SiSn (#186), biaxially strained by +2.25% in the (0001) plane / PET-OMAD-S (machine-learned potential) / strain energy per atom 9.931 meV per atom / average in-plane stress (σxx + σyy)/2 (tensile > 0) 2.574 GPa
Al2CuNi (#123) / DFT (r2SCAN) / formation energy per atom -0.47 eV per atom
AlTi2N (#194) / DFT (PBEsol) / volume 12.9 Å³/atom
AlRu2W (#225) / DFT (PBEsol) / lowest ω_opt(Γ) (< 0 if imaginary) 146.6 cm⁻¹
NiSi2 (Fm-3m) / DFT (PBE) / volume 13.5 Å³/atom [measured: volume 13.17 Å³/atom (diffraction)]
Ga2Li3 (#166) / PET-OMAD-S (machine-learned potential) (remark: without LO-TO splitting) / maximum zone-center phonon frequency (no LO-TO splitting) 393 cm⁻¹
M'-yttrium tantalate (#13) / DFT (LDA) / volume 11.8 Å³/atom [measured: volume 12.21 Å³/atom (diffraction)]
lithium iodide (#225), biaxially strained by -1.5% in the (001) plane / GW (G0W0 from PBE) / theoretical electronic band gap 5.84 eV [measured: unstrained LiI (Fm-3m): optical gap 5.94 eV (lowest exciton peak)]
wurtzite BeO (P63mc), at 20 GPa / DFT (PBE) / theoretical electronic band gap 8.51 eV [measured: BeO (P63mc) at ambient pressure: band gap 10.4 eV]
KTaO3 (Pm-3m), -3.6% biaxial strain in the (001) plane / DFT (PBEsol) (remark: doubtful) / hole effective mass mh* harmonically averaged over directions 1.391 m_e
NbTaC (#164), superlattice, 2/2 stacking / DFT (PBEsol) / elastic modulus C33 478.8 GPa / elastic modulus C44 89.22 GPa / Drude plasma energy ħω_p averaged over directions 3.045 eV / in-plane Drude plasma frequency 3.011 eV / c-axis unscreened plasma energy 3.112 eV / bulk resistivity × MFP, directional mean 27.16 10⁻¹⁶ Ω m²
IrO2 (P42/mnm), +1.6% biaxial strain in the (001) plane / DFT (PBEsol) / electrical resistivity at 300 K 8.9 uOhm cm [measured: unstrained IrO2 (P42/mnm): resistivity 30 μΩ cm (295 K)]